Computed values

1. SnPtSeS2 (#12): r2SCAN+rVV10 (remark: without LO-TO splitting) highest-frequency Γ mode without LO–TO splitting 379 cm⁻¹
2. In2Ca2S5 (#164), ε_biax = +1.6% in the (0001) plane, all other strains zero: HSE06+D3 (remark: without LO-TO splitting) highest-frequency Γ mode without LO–TO splitting 417 cm⁻¹
3. ordered BaPdTe0.75Se0.25 (#44), ε_biax = +3% in the (010) plane, all other strains zero: PET-OMat-S (machine-learned potential) (remark: without LO-TO splitting) highest-frequency Γ mode without LO–TO splitting 123 cm⁻¹
4. WH (tungsten monohydride) (#194), (0001)-plane biaxial strain: -3%: HSE06 hybrid DFT (remark: without LO-TO splitting) highest-frequency Γ mode without LO–TO splitting 1122 cm⁻¹
5. CdSr2H6 (#225): DFT (PBEsol) (remark: without LO-TO splitting) highest-frequency Γ mode without LO–TO splitting 1250 cm⁻¹
6. ordered Cd0.5Hg0.5S0.5Te0.5 (#25), (001)-plane biaxial strain: +0.8%: Stillinger-Weber (force field) (remark: without LO-TO splitting) highest-frequency Γ mode without LO–TO splitting 365 cm⁻¹
7. ScRbS2 (#194): PET-OMat-S (machine-learned potential) (remark: without LO-TO splitting) highest-frequency Γ mode without LO–TO splitting 354 cm⁻¹
8. Sc2MnAuC (P4/mmm): HSE06 hybrid DFT (remark: not the ground state; without LO-TO splitting) highest-frequency Γ mode without LO–TO splitting 648 cm⁻¹
9. HgCs2IBr3 (#71): DFT (PBEsol) (remark: without LO-TO splitting) highest-frequency Γ mode without LO–TO splitting 133 cm⁻¹
10. ordered In0.75Ga0.25Sb (#215): DFT (PBEsol) (remark: without LO-TO splitting) highest-frequency Γ mode without LO–TO splitting 193 cm⁻¹
11. Al3Co2 (#164): EAM (force field) (remark: without LO-TO splitting) highest-frequency Γ mode without LO–TO splitting 337 cm⁻¹
12. rock-salt baria, ε_biax = +1% in the (001) plane, all other strains zero: rigid-ion Morse (force field) (remark: without LO-TO splitting) highest-frequency Γ mode without LO–TO splitting 275 cm⁻¹ [experiment: unstrained BaO (Fm-3m): highest zone-centre phonon = 146 cm⁻¹ (infrared TO mode)]